Task: estimate the PBEsol result for L12 CdPt3.
Answer: cell volume per atom 15.8 Å³/atom

Task: estimate the PET-OMat-S (machine-learned potential) result for hexagonal IrCo3 [P-6m2] (under biaxial strain of +1% in the (0001) plane).
Answer: E_strained − E_unstrained 3.336 meV/atom and mean in-plane stress (negative in compression) 4.313 GPa

Q: What does r2SCAN give for monoclinic Ga3PAs2 [Cm] (Imm2-type ordering)?
A: The length of lattice vector a is 6.850 Å, the lattice parameter b is 11.86 Å, the cell parameter along the c axis is 6.850 Å, the density is 4.936 g cm⁻³ and the average distance from each atom to its closest neighbor is 2.393 Å.

Q: What does PET-OMat-S (machine-learned potential) give for trigonal Au2In2Bi [P3m1] (remark: without LO-TO splitting)?
A: The ω_max(Γ) is 127 cm^-1.

Task: estimate the PBE result for orthorhombic HfZr3CN3 [Amm2] (remark: doubtful: it includes the strain energy of another functional's geometry).
Answer: E_f -1.61 eV per atom

Task: estimate the r2SCAN result for Ba3ZrTi2O9 [P4/mmm].
Answer: E_f -3.50 eV per atom

Q: What does PBE+D3(BJ) give for melonite (nickel ditelluride) (uniaxial strain ∥ [0001]: -3%) (remark: without LO-TO splitting)?
A: The ω_max(Γ) is 223 cm^-1.

Task: estimate the PBEsol result for monoclinic Sc3InGa2N6 [Cm] (under biaxial strain of -0.75% in the (001) plane) (remark: doubtful).
Answer: mh* (harmonic average over directions) 0.672 mₑ

Task: estimate the MACE-MPA-0 (machine-learned potential) result for tetragonal barium dioxide (under biaxial strain of -2% in the (110) plane).
Answer: cell volume per atom 17.0 Å³/atom
In the lab, unstrained BaO2 (I4/mmm) shows a volume of 16.33 Å³/atom (diffraction).

Q: What does HSE06@PBE give for cubic rubidium cadmium trifluoride [Pm-3m] (under +0.75% shear between [001] and [110])?
A: The theoretical Eg is 5.14 eV.

Q: What does PBEsol give for rhombohedral RuCoNi2Si8 [R3m] (at 4 gigapascals)?
A: The theoretical Eg is 0.00 eV.

Task: estimate the PBE result for MgAgAs-type ScAuSn.
Answer: Poisson's ratio (Voigt–Reuss–Hill average) 0.291, longitudinal wave speed cL in a polycrystal 4.139 km/s, vt (polycrystal) 2.249 km/s and θD from the mean sound velocity 262.6 K

Q: What does HSE06@PBE give for monoclinic SrAl6HfO12 [C2] (under biaxial strain of -0.75% in the (001) plane)?
A: The theoretical Eg is 5.20 eV.

Q: What does PET-OMat-S (machine-learned potential) give for SrSi2-type barium silicide?
A: The bulk modulus is 51 GPa.
When BaSi2 (Pnma) is measured, the bulk modulus is 27.9 GPa.

Task: estimate the PBE result for rhombohedral Sn2Si3 [R3m].
Answer: electronic density of states near the Fermi level (within about 0.2 eV) 0.134 states/eV per atom

Task: estimate the LDA result for tetragonal Cr2Ga [I4/mmm].
Answer: electronic density of states near the Fermi level (within about 0.2 eV) 0.867 states/eV per atom and average band velocity magnitude at EF 2.711 10⁵ m/s

Task: estimate the PBEsol result for Heusler Rh2MnSn.
Answer: E_f -0.41 eV per atom

Task: estimate the r2SCAN result for CdNi4O7 [C2/c].
Answer: magnetic moment per atom 0.00 Bohr magnetons per atom

Q: What does PBE give for SnSiSe4 [Fmm2]?
A: The density is 3.700 g cm⁻³, the average distance from each atom to its closest neighbor is 2.389 Å, the length of lattice vector a is 15.93 Å, the lattice parameter b is 16.06 Å, the cell parameter along the c axis is 6.494 Å and the mean radius of the first coordination shell around the selenium site is 2.400 Å.

Q: What does PBE give for tetragonal strontium tin oxide (SrSnO3) [P4/mbm] (under biaxial strain of +0.8% in the (001) plane)?
A: The perpendicular strain ε⊥ along the (001) normal is -0.537 %.

Q: What does r2SCAN+rVV10 give for orthorhombic Ru3RhCo2Al6 [Cmmm] (under biaxial strain of +1.6% in the (001) plane)?
A: The electronic density of states near the Fermi level (within about 0.4 eV) is 0.538 states/eV per atom.

Q: What does PBE give for SnSi2Ge3 [Cc] (+0.75% biaxial strain in the (001) plane)?
A: The cell volume per atom is 24.5 Å³/atom.

Q: What does MACE-MPA-0 (machine-learned potential) give for orthorhombic Ta2W3Mo [Cmm2]?
A: The cell volume per atom is 16.7 Å³/atom.

Q: What does r2SCAN+rVV10 give for orthorhombic chromium monoboride (CrB) [Cmcm]?
A: The electronic density of states near the Fermi level (within about 0.2 eV) is 0.608 states/eV per atom and the average band velocity magnitude at EF is 3.579 10⁵ m/s.

Task: estimate the PBE+D3(BJ) result for orthorhombic AlB3P4 [Imm2].
Answer: density 2.243 g cm⁻³, average distance from each atom to its closest neighbor 1.914 Å, length of lattice vector a 3.343 Å, lattice parameter b 13.55 Å, cell parameter along the c axis 5.992 Å and mean radius of the first coordination shell around the phosphorus site 1.916 Å

Q: What does PET-MAD-S 1.6 (machine-learned potential) give for monoclinic Ge3Si [C2/m] (under biaxial strain of -2% in the (001) plane)?
A: The E_strained − E_unstrained is 7.698 meV/atom and the mean in-plane stress (negative in compression) is -2.927 GPa.

Q: What does PBE give for Cd6S3SeTe2 [P3m1]?
A: The E_f is -0.54 eV per atom.

Q: What does LDA give for tetragonal Cd2SSe [P4/mmm] (remark: doubtful: it includes the strain energy of another functional's geometry)?
A: The E_f is -0.49 eV per atom.

Task: estimate the r2SCAN result for monoclinic Pd2Ni6Ge7Si [Pm] (under biaxial strain of +1% in the (001) plane).
Answer: electronic density of states near the Fermi level (within about 0.4 eV) 0.289 states/eV per atom, E_strained − E_unstrained 1.815 meV/atom and mean in-plane stress (negative in compression) 2.290 GPa

Task: estimate the PW91 result for tetragonal TiZrO4 [I41/a] (remark: doubtful: it includes the strain energy of another functional's geometry).
Answer: E_f -3.27 eV per atom
Experiment gives TiZrO4 (alloy, Pbcn) a formation enthalpy of -2024 kJ/mol, or -3.497 eV/atom (298 K, oxide-melt solution calorimetry).

Q: What does PBEsol give for trigonal Sr3ZrTi2O9 [P-3m1]?
A: The me* is 0.57 mₑ.

Task: estimate the r2SCAN result for Y2CdS4 thiospinel (under biaxial strain of +1% in the (001) plane).
Answer: density 3.877 g cm⁻³, average distance from each atom to its closest neighbor 2.623 Å, minimum first-shell distance around Cd 2.578 Å, maximum first-shell Cd–neighbour separation r_max 2.578 Å and perpendicular strain ε⊥ along the (001) normal -1.279 %
As measured, unstrained Y2CdS4 (spinel, Fd-3m) has a density of 3.94 g/cm³ (X-ray density).